Simulation summary

| Compound | Space group | System | Functional | Remark | Result | lab value |
|---|---|---|---|---|---|---|
| monoclinic tantalum niobium oxide TaNbO₅ | Pm | -1% (001) biaxial strain | PET-MAD-S 1.6 (machine-learned potential) | - | strain energy 3.442 meV per atom; average in-plane normal stress (+ tensile, − compressive) -3.829 GPa | - |
| α-quartz silicon(IV) oxide | P3₁21 | -2.4% (0001) biaxial strain | PET-OMat-S (machine-learned potential) | - | volume 12.8 Å3/atom | unstrained SiO2 (P3221): volume = 12.54 Å³/atom (diffraction) |
| orthorhombic MnAsS | Pnma | - | MACE-MPA-0 (machine-learned potential) | not the ground state | frequency of the lowest Γ-point optical mode (negative values denote imaginary frequencies) 39.36 cm-1 | - |
| cubic lutetium digermanate (Lu₂Ge₂O₇) | Fd3̄m | in the unit cell of Lu₂Zr₂O₇ | DFT (PBEsol) | - | polycrystalline Poisson's ratio ν (Hill average) 0.204; isotropic aggregate V_P 5.109 km/s; transverse sound velocity v_t of the polycrystalline aggregate 3.115 km/s; Debye temperature from elastic constants 440.4 K | - |
| HfZr2TiO8 | Cmmm | -1% biaxial strain in the (001) plane | PET-MAD-S 1.6 (machine-learned potential) | - | strain energy 2.757 meV per atom; average in-plane normal stress (+ tensile, − compressive) -3.684 GPa | - |
| L12 NbCo3 | Pm-3m | at 7.5 GPa | PET-OMat-S (machine-learned potential) | - | bulk modulus B_0 245 GPa | - |
| manganese titanium chloride MnTiCl₆ | - | nanosheet | DFT (PBEsol) | - | EA 5.59 eV | - |
| trigonal scandium indium gallium oxide ScInGa₂O₆ | P3m1 | external pressure of 4 GPa | DFT (PBEsol) | without LO-TO splitting | highest phonon wavenumber at q = 0 (without LO–TO splitting) 732 cm-1 | - |
| rhombohedral intermetallic NiFe | R3̄m | - | DFT-LDA | - | density of states within about 0.2 eV of the Fermi energy 1.028 states/eV per atom; mean Fermi velocity ⟨v_F⟩ 3.365 10⁵ m/s; spin polarization near E_F -25.64 %; highest spin moment of any atom 2.263 μ_B | Fe0.5Ni0.5 (alloy, Fm-3m): ordered moment = 2.54 μB (single crystal, for Fe, 300 K, disordered, neutron scattering) |
| rhombohedral gallium aluminum antimonide GaAlSb₂ | R3m | uniaxial [112̄0] strain of -4.5%, laterally clamped | PET-OMat-S (machine-learned potential) | - | strain energy 18.84 meV per atom; σ_uniaxial (tensile > 0) -4.557 GPa | - |
| orthorhombic tungsten molybdenum sulfide WMoS₄ | Pmma | external pressure of 2 GPa | HSE06 hybrid DFT | - | theoretical smallest direct gap 1.965 eV | WMoS4 (alloy, P63/mmc) at ambient pressure: smallest direct gap = 1.85 eV (photoluminescence) |
| Cs2SnI6 | Fm-3m | - | DFT (PBEsol) | - | volume 42.9 Å3/atom | volume = 43.67 Å³/atom (293 K, diffraction) |
| CoRu2 | Fm-3m | - | r2SCAN meta-GGA | doubtful: it includes the strain energy of another functional's geometry | heat of formation 0.75 eV/atom | - |
| rhombohedral potassium metaniobate | - | - | MACE-MPA-0 (machine-learned potential) | - | ΔE relative to P4mm -1.62 meV per atom | - |
| tetragonal bismuth cobalt nickel oxide Bi₂CoNiO₆ | P4mm | under uniaxial strain of -1% in the [001] direction | rev-vdW-DF2 | - | volume 11.5 Å3/atom | - |
| AlGaF6 | R-3 | +0.75% biaxial strain in the (0001) plane | MACE-MPA-0 (machine-learned potential) | - | volume 12.1 Å3/atom | - |